First-principles data

Ni3Pt (P6_3/mmc)
functional: PBEsol
volume per atom: 12 Å3/atom

MgCaPN3 (Cm), (1,1) superlattice
functional: SevenNet-0 (machine-learned potential)
volume per atom: 13 Å3/atom

Zr3CuAuIn (P4/mmm), 1 + 1 superlattice
functional: PET-MAD-S 1.6 (machine-learned potential)
volume per atom: 20 Å3/atom

CdMgAt4 (I-4), (1,1) superlattice
functional: PET-MAD-S 1.6 (machine-learned potential)
remark: doubtful: it relaxed to a cell whose proportions differ from the given one's by over 8%
volume per atom: 44 Å3/atom

RuB (P-6m2)
functional: r2SCAN
volume per atom: 10 Å3/atom

AgLaO3 (Ama2)
functional: r2SCAN
volume per atom: 15 Å3/atom

Mn2FeIr2CoAl2 (P-4m2)
functional: HISS
volume per atom: 14 Å3/atom

Ga2Sc (P6/mmm)
functional: PBEsol
volume per atom: 17 Å3/atom
experimental value: Ga2Sc (Imma): volume 18.06 Å³/atom (diffraction)